Computed values

Within PBE0, CoTiO3 in R-3 is found to have a maximum site-projected spin moment of 2.600 Bohr magnetons. Experiment gives CoTiO3 (R-3) an ordered moment of 3.08 μB (ilmenite, for Co, 1.5 K, neutron powder diffraction).
sphalerite (zinc(II) sulfide) (+1.5% strain along the [111] axis, no transverse cell relaxation) was studied in GW (G₀W₀@PBE), where its calculated E_g^dir equals 3.229 eV. As measured, unstrained ZnS (β, F-43m) has a band gap of 3.6 eV (0 K).